{"formula": "MgNiO2", "sg": "P4/mmm", "xc": "r²SCAN+U", "maximum atomic magnetic moment μ_max [μ_B]": 1.65, "net magnetization [T]": 0.00, "min(E_non-FM) − EFM [meV per magnetic atom]": -129}
{"formula": "Ti6PtSb", "sg": "Pm-3, #200", "xc": "r2SCAN", "remark": "the magnetic order is undecided", "maximum atomic magnetic moment μ_max [μ_B]": 0.23, "net magnetization [T]": 0.00, "magnitude of the spin polarisation P at the Fermi energy [%]": 0.00, "min(E_non-FM) − EFM [meV per magnetic atom]": -2}
{"formula": "Al7W8ReO32", "sg": "P1, #1", "xc": "r²SCAN+U", "maximum atomic magnetic moment μ_max [μ_B]": 1.36, "net magnetization [T]": 0.00, "min(E_non-FM) − EFM [meV per magnetic atom]": -25}
{"formula": "Fe6AlGe", "sg": "R-3m", "xc": "r2SCAN", "maximum atomic magnetic moment μ_max [μ_B]": 2.68, "net magnetization [T]": 1.78, "magnitude of the spin polarisation P at the Fermi energy [%]": 63, "min(E_non-FM) − EFM [meV per magnetic atom]": 28}
{"formula": "CuC2S2O6F6", "sg": "P-1, #2", "xc": "r²SCAN+U+rVV10", "maximum atomic magnetic moment μ_max [μ_B]": 0.78, "net magnetization [T]": 0.00, "min(E_non-FM) − EFM [meV per magnetic atom]": -4}
{"formula": "Co3Os4", "sg": "R-3m", "xc": "r2SCAN", "maximum atomic magnetic moment μ_max [μ_B]": 2.12, "net magnetization [T]": 0.00, "magnitude of the spin polarisation P at the Fermi energy [%]": 0.00, "min(E_non-FM) − EFM [meV per magnetic atom]": -5}
{"formula": "Ba4Zn", "sg": "I4/mmm, #139", "xc": "r²SCAN+rVV10", "maximum atomic magnetic moment μ_max [μ_B]": 0.13, "net magnetization [T]": 0.00, "magnitude of the spin polarisation P at the Fermi energy [%]": 0.00, "min(E_non-FM) − EFM [meV per magnetic atom]": -8}
{"formula": "MgMn2O(PO4)2", "sg": "Pnma, #62", "xc": "r²SCAN+U", "remark": "the magnetic order is undecided", "maximum atomic magnetic moment μ_max [μ_B]": 3.43, "net magnetization [T]": 0.58, "min(E_non-FM) − EFM [meV per magnetic atom]": 0.0}
{"formula": "In36ReTe18Se17", "sg": "P3m1, #156", "xc": "r²SCAN+rVV10", "remark": "the magnetic order is undecided", "maximum atomic magnetic moment μ_max [μ_B]": 2.27, "net magnetization [T]": 0.02, "min(E_non-FM) − EFM [meV per magnetic atom]": 1}
{"formula": "VRu4Si3", "sg": "P4/mmm", "xc": "r2SCAN", "maximum atomic magnetic moment μ_max [μ_B]": 1.11, "net magnetization [T]": 0.00, "magnitude of the spin polarisation P at the Fermi energy [%]": 0.00, "min(E_non-FM) − EFM [meV per magnetic atom]": -10}
{"formula": "mcconnellite (CuCrO2)", "xc": "r²SCAN+U", "maximum atomic magnetic moment μ_max [μ_B]": 2.44, "net magnetization [T]": 0.00, "min(E_non-FM) − EFM [meV per magnetic atom]": -7, "experiment": "ordered moment = 2.8 μB (for Cr, give or take 0.2, the largest moment of an elliptical helix, at 5 K, by neutron diffraction, on a single crystal)"}
{"formula": "Sr3Co2O6", "sg": "R-3c, #167", "xc": "r2SCAN", "remark": "the magnetic order is undecided", "maximum atomic magnetic moment μ_max [μ_B]": 2.85, "net magnetization [T]": 0.00, "min(E_non-FM) − EFM [meV per magnetic atom]": 0.0, "experiment": "saturation moment per atom = 0.4091 μB (powder, in a saturating field, SQUID magnetometry)"}
{"formula": "CoIr", "sg": "P-6m2, #187", "xc": "r2SCAN", "maximum atomic magnetic moment μ_max [μ_B]": 2.16, "net magnetization [T]": 1.17, "magnitude of the spin polarisation P at the Fermi energy [%]": 43, "min(E_non-FM) − EFM [meV per magnetic atom]": 47}
{"formula": "V12FeGe3", "sg": "Pmmm", "xc": "r2SCAN", "maximum atomic magnetic moment μ_max [μ_B]": 1.67, "net magnetization [T]": 0.04, "magnitude of the spin polarisation P at the Fermi energy [%]": 9, "min(E_non-FM) − EFM [meV per magnetic atom]": 5}
{"formula": "SrRhBi2", "sg": "P4/nmm, #129", "xc": "r²SCAN+rVV10", "remark": "the magnetic order is undecided", "maximum atomic magnetic moment μ_max [μ_B]": 0.35, "net magnetization [T]": 0.04, "magnitude of the spin polarisation P at the Fermi energy [%]": 9, "min(E_non-FM) − EFM [meV per magnetic atom]": 0.4}
{"formula": "ZrFe2P2", "sg": "I4/mmm", "xc": "r2SCAN", "remark": "the magnetic order is undecided", "maximum atomic magnetic moment μ_max [μ_B]": 0.24, "net magnetization [T]": 0.00, "magnitude of the spin polarisation P at the Fermi energy [%]": 0.00, "min(E_non-FM) − EFM [meV per magnetic atom]": 0.0}
{"formula": "PrMoO4", "sg": "C2/c", "xc": "r2SCAN", "remark": "4f moments left out; the magnetic order is undecided", "maximum atomic magnetic moment μ_max [μ_B]": 0.44, "net magnetization [T]": 0.00, "min(E_non-FM) − EFM [meV per magnetic atom]": -1}
{"formula": "AcVO3", "sg": "Pm-3m, #221", "xc": "r2SCAN", "maximum atomic magnetic moment μ_max [μ_B]": 1.37, "net magnetization [T]": 0.00, "magnitude of the spin polarisation P at the Fermi energy [%]": 0.00, "min(E_non-FM) − EFM [meV per magnetic atom]": -85}
{"formula": "ordered TaTe0.5S1.5", "sg": "Imm2, #44", "xc": "r2SCAN", "remark": "the magnetic order is undecided", "maximum atomic magnetic moment μ_max [μ_B]": 0.34, "magnitude of the spin polarisation P at the Fermi energy [%]": 9}
{"formula": "Ag7CuCr8Hf8S32", "sg": "Fmm2, #42", "xc": "HSE06", "remark": "the magnetic order is undecided", "maximum atomic magnetic moment μ_max [μ_B]": 2.88, "net magnetization [T]": 0.00, "min(E_non-FM) − EFM [meV per magnetic atom]": -7}
{"formula": "ordered Hf0.5Ti0.5", "sg": "Cmcm, #63", "xc": "r2SCAN", "remark": "the magnetic order is undecided", "maximum atomic magnetic moment μ_max [μ_B]": 0.20, "net magnetization [T]": 0.05, "magnitude of the spin polarisation P at the Fermi energy [%]": 9, "min(E_non-FM) − EFM [meV per magnetic atom]": 2}
{"formula": "Y6CoBi2", "sg": "P-62m, #189", "xc": "r2SCAN", "maximum atomic magnetic moment μ_max [μ_B]": 1.34, "net magnetization [T]": 0.16, "magnitude of the spin polarisation P at the Fermi energy [%]": 35, "min(E_non-FM) − EFM [meV per magnetic atom]": 21}
{"formula": "Ga8CrV7O24", "sg": "P-3m1, #164", "xc": "r²SCAN+U", "remark": "the magnetic order is undecided", "maximum atomic magnetic moment μ_max [μ_B]": 2.55, "net magnetization [T]": 0.48, "min(E_non-FM) − EFM [meV per magnetic atom]": 0.0}
{"formula": "UB12", "sg": "Fm-3m", "xc": "r²SCAN+rVV10", "maximum atomic magnetic moment μ_max [μ_B]": 0.89, "net magnetization [T]": 0.00, "magnitude of the spin polarisation P at the Fermi energy [%]": 0.00, "min(E_non-FM) − EFM [meV per magnetic atom]": -15}
{"formula": "SrV3O9", "sg": "C2221", "xc": "r2SCAN", "remark": "the magnetic order is undecided", "maximum atomic magnetic moment μ_max [μ_B]": 0.37, "net magnetization [T]": 0.05, "min(E_non-FM) − EFM [meV per magnetic atom]": 0.0}
{"formula": "Lu7Pt3", "sg": "P63mc, #186", "xc": "r2SCAN", "maximum atomic magnetic moment μ_max [μ_B]": 0.15, "net magnetization [T]": 0.08, "magnitude of the spin polarisation P at the Fermi energy [%]": 35}
{"formula": "ZrNi4As2", "sg": "P42/mnm, #136", "xc": "r2SCAN", "remark": "the magnetic order is undecided", "maximum atomic magnetic moment μ_max [μ_B]": 0.13, "net magnetization [T]": 0.07, "magnitude of the spin polarisation P at the Fermi energy [%]": 9, "min(E_non-FM) − EFM [meV per magnetic atom]": 1}
{"formula": "CrMnPt6", "sg": "P4/mmm, #123", "xc": "r2SCAN", "remark": "the magnetic order is undecided", "maximum atomic magnetic moment μ_max [μ_B]": 4.11, "net magnetization [T]": 0.00, "magnitude of the spin polarisation P at the Fermi energy [%]": 0.00, "min(E_non-FM) − EFM [meV per magnetic atom]": -1}
{"formula": "GdTaO4", "sg": "P2/c", "xc": "r2SCAN", "maximum atomic magnetic moment μ_max [μ_B]": 6.87, "net magnetization [T]": 0.00, "min(E_non-FM) − EFM [meV per magnetic atom]": -1, "experiment": "GdTaO4 (C2/c): saturation moment per atom = 1.147 μB (powder, saturating magnetisation at 2 K and 9 T)"}
{"formula": "MnCo3Si4", "sg": "R3", "xc": "r2SCAN", "maximum atomic magnetic moment μ_max [μ_B]": 0.60, "net magnetization [T]": 0.27, "magnitude of the spin polarisation P at the Fermi energy [%]": 40, "min(E_non-FM) − EFM [meV per magnetic atom]": 27}
{"formula": "Sr16Al24CO48Se3", "sg": "F-43m", "xc": "r2SCAN", "remark": "the magnetic order is undecided", "maximum atomic magnetic moment μ_max [μ_B]": 1.50, "net magnetization [T]": 0.01, "magnitude of the spin polarisation P at the Fermi energy [%]": 100}
{"formula": "UV2Al20", "sg": "Fd-3m, #227", "xc": "r2SCAN", "remark": "the magnetic order is undecided", "maximum atomic magnetic moment μ_max [μ_B]": 2.24, "net magnetization [T]": 0.00, "magnitude of the spin polarisation P at the Fermi energy [%]": 0.00}